DFT results

According to r²SCAN+rVV10, Y2NbS5 (yttrium niobium sulfide) (Pnma) (remark: the magnetic order is undecided) has an energetic preference for ferromagnetism over the lowest-lying alternative ordering of 8 meV per magnetic atom. According to DFT-r2SCAN, La4Mn3AlSi4B12 (C222) has a volumetric mass density of 5.02 g/cm3, a decomposition energy (negative if stable) of 23 meV/atom, an atomisation energy per atom of 5.68 eV per atom and a density of states at the Fermi level of 0.26 per eV per atom. At the DFT-HSE06 level, Cr2SiO6 (P42/mnm) shows a calculated energy gap of 1.25 eV. According to optB88-vdW, intermetallic TiMnFeGa (F-43m) has a net magnetic moment μ of 0.48 μ_B/atom. At the DFT-r2SCAN level, the (010) surface plane of V3BC2 (Cmcm) shows a workfunction of 3.98 eV. At the DFT-r2SCAN level, Ga9Mn12Nb4Zr2C9 (C2/m) shows a rigidity modulus of 102 GPa and an E of 244 GPa. At the r²SCAN+U+rVV10 level, LaFeSnO5 (P212121) shows a maximum local magnetic moment of 3.78 μB, a magnetisation μ_0M of 0.00 T and an energetic preference for ferromagnetism over the lowest-lying alternative ordering of -7 meV per magnetic atom. At the DFT-r2SCAN level, Ba2CuSe3 (Amm2) shows a net magnetic moment μ of 0.00 μ_B/atom. At the DFT-r2SCAN level, Be3N2 (R-3m) shows a formation energy of -0.55 eV per atom. Measurements on Be3N2 (Ia-3) find a formation enthalpy of -589.9 kJ/mol (298 K). At the DFT-r2SCAN level, PdZrO3 (palladium zirconium oxide) (C2) shows a volumetric mass density of 6.76 g/cm3, a decomposition energy (negative if stable) of 81 meV/atom and an atomisation energy per atom of 6.06 eV per atom. At the DFT-HSE06 level, BiTiOsO6 (bismuth titanium osmium oxide) (P21) shows a V/N of 12.8 A^3/atom. According to DFT-r2SCAN, Ti2GaSiN5 (P-3m1) has a net magnetic moment μ of 0.00 μ_B/atom. According to DFT-r2SCAN, In2RuO6 (P2/c) has a net magnetic moment μ of 0.00 μ_B/atom. At the r²SCAN+rVV10 level, the (010) surface of CoBr2 (Pnnm) shows a γ_surf of 0.28 J/m^2. According to DFT-r2SCAN, CoZn2Si (cobalt zinc silicide) (P21) has a V/N of 12.7 A^3/atom. According to r²SCAN+rVV10, NaBiO2 (sodium bismuth oxide) (Fdd2) has a formation energy of -1.49 eV per atom. According to r²SCAN+rVV10, BiInWSe5 (bismuth indium tungsten selenide) (C2/m) has a net magnetic moment μ of 0.00 μ_B/atom. According to r²SCAN+rVV10, In2SbSe5 (Cmmm) has a V/N of 24.8 A^3/atom. According to G₀W₀@HSE06, FeMo3O6 (R3) (start: HSE06) has a QP energy gap E_g from HSE06-based G0W0 of 1.77 eV, a G0W0/HSE06 lowest spin-allowed direct bandgap of 1.79 eV, a splitting between majority- and minority-spin conduction band edges in HSE06-based G0W0 of 0.00 eV and a splitting between majority- and minority-spin valence band edges in HSE06-based G0W0 of 0.00 eV. According to DFT-r2SCAN, intermetallic BaLa5Ga3 (P21/c) has a V/N of 32.6 A^3/atom. According to r²SCAN+DMFT at 600 K with a fixed double counting, intermetallic TaWFe6 (R-3m) (double counting: fixed, bands: r2scan, kelvin: 600) has a minimum of the magnetic-ion character at the VBM and at the CBM (DMFT, 0 if gapless or if the gap is set by a wide band) of 0.00 %. At the DFT-r2SCAN level, TiGeO4 (P2/c) shows a V/N of 10.1 A^3/atom. According to r²SCAN+U, CoNbF6 (cobalt niobium fluoride) (C2/c) has a volumetric mass density of 4.20 g/cm3 and a decomposition energy (negative if stable) of 44 meV/atom. According to r²SCANh, Tl2HgO2 (thallium mercury oxide) (C2/m) has a V/N of 23.2 A^3/atom. At the DFT-r2SCAN level, HfW2O6 (P21/c) shows a V/N of 11.6 A^3/atom. According to r²SCAN+rVV10, ZrCrSe3F (Pnma) has a formation energy of -1.74 eV per atom. According to r²SCAN+DMFT at 600 K with a fixed double counting, paramagnetic, intermetallic Sc2MgFeRh2 (P-3m1) (double counting: fixed, bands: r2scan, kelvin: 600) has a DMFT gap in the paramagnetic phase of 0.0 eV, a m*/m_band (DMFT) of 1.48, a Sommerfeld coefficient γ per formula unit from DMFT of 13.6 mJ/(mol K²), a maximum single-axis long-lived local moment of the paramagnetic phase from DMFT of 0.66 μB and a largest equal-time local moment along one axis in DMFT of 1.70 μB. According to DFT-r2SCAN, Co4Ga (R-3m) has a volumetric mass density of 8.90 g/cm3, a decomposition energy (negative if stable) of 14 meV/atom, an atomisation energy per atom of 4.41 eV per atom and a density of states at the Fermi level of 0.85 per eV per atom. At the DFT-r2SCAN level, α-trizinc bis(orthophosphate) (C2/c) shows a V/N of 12.9 A^3/atom. Experiment gives it a volume of 12.80 Å³/atom (diffraction). According to DFT-r2SCAN, the (10-17) surface of SrYMgZr2N5 (R3m) (remark: may be polar) has a γ_surf of 1.41 J/m^2. At the r²SCAN+rVV10 level, GaNbMoO7 (gallium niobium molybdenum oxide) (P-1) shows a calculated smallest direct gap of 2.11 eV. At the DFT-r2SCAN level, Mg3FeInN4 (Cc) shows a net magnetic moment μ of 0.00 μ_B/atom.